DFT results

Q: What does rev-vdW-DF2 give for CaPS2Br (C2/m, monoclinic)?
A: The volume is 24.6 Å^3/atom.

Q: What does DFT (PBEsol) give for Be3Zn2S5 (R3m, rhombohedral)?
A: The volume is 16.2 Å^3/atom.

Q: What does r2SCAN+rVV10 give for Ga2Si2O7 (Fd-3m, cubic)?
A: The volume is 8.5 Å^3/atom.

Task: estimate the SCAN+rVV10 result for ScIr2Ga (Fm-3m, cubic) ((110) biaxial strain, ε = -1%).
Answer: volume 14.4 Å^3/atom

Q: What does DFT (PBEsol) give for Ti3NbRu4 (P4/mmm, tetragonal)?
A: The volume is 14.5 Å^3/atom.

Task: estimate the hybrid DFT (HSE06) result for ordered Cd0.5Zn0.5PbSb2 (I-4, tetragonal).
Answer: volume 34.8 Å^3/atom

Task: estimate the hybrid DFT (HSE06) result for In2BiSbSe4 (P2/m).
Answer: volume 27.9 Å^3/atom

Q: What does DFT (PBEsol) give for Cs2KMoBr4F2 (I4/mmm, tetragonal)?
A: The volume is 30.3 Å^3/atom.

Q: What does PET-OMat-S (machine-learned potential) give for CaPb2MoO6 (C2/m)?
A: The volume is 14.6 Å^3/atom.

Q: What does vdW-DF2 give for ordered KNa0.5Li0.5ZnSe2 (C222, orthorhombic)?
A: The volume is 26.6 Å^3/atom.

Q: What does DFT (PBEsol) give for Sr4SnTe5 (I4/mmm, tetragonal)?
A: The volume is 35.2 Å^3/atom.

Q: What does MACE-MPA-0 (machine-learned potential) give for K2ScRuO6 (Amm2, orthorhombic)?
A: The volume is 16.4 Å^3/atom.

Task: estimate the DFT (PBEsol) result for CsIn4I5 (I4/m, tetragonal).
Answer: volume 42.6 Å^3/atom

Q: What does PET-OMat-S (machine-learned potential) give for ordered CdS0.8Se0.2 (R3m, rhombohedral) (under an applied pressure of 8 GPa)?
A: The volume is 23.9 Å^3/atom.

Q: What does DFT (PBEsol) give for Sc2Zn2AsSbO2 (P4mm, tetragonal)?
A: The volume is 16.2 Å^3/atom.

Task: estimate the MACE-MPA-0 (machine-learned potential) result for Y2IrNiB2N2 (P-4m2, tetragonal).
Answer: volume 12.0 Å^3/atom

Q: What does SevenNet-0 (machine-learned potential) give for RuNi2AgAl4 (P4/mmm, tetragonal)?
A: The volume is 13.4 Å^3/atom.

Task: estimate the r2SCAN+SOC result for Rb2SeCl6 (Fm-3m).
Answer: volume 28.4 Å^3/atom
Measurements on it find a volume of 27.59 Å³/atom (diffraction).

Task: estimate the hybrid DFT (HSE06) result for Ti5Si (R32, rhombohedral).
Answer: volume 16.1 Å^3/atom

Q: What does MS1 give for BaMg2S3 (Immm)?
A: The volume is 23.3 Å^3/atom.

Task: estimate the PET-MAD-S 1.6 (machine-learned potential) result for In5Ga2P3As4 (R3m, rhombohedral).
Answer: volume 25.7 Å^3/atom

Task: estimate the hybrid DFT (HSE06) result for Zn2HgSe2Te (Cm, monoclinic).
Answer: volume 27.0 Å^3/atom

Q: What does r2SCAN+SOC give for SrPdCu4 (P-6m2)?
A: The volume is 16.2 Å^3/atom.

Q: What does DFT (PBEsol) give for theta-alumina (+0.8% [100] uniaxial strain)?
A: The volume is 9.5 Å^3/atom.
In experiments on unstrained Al2O3 (C2/m), the volume is 9.37 Å³/atom (diffraction).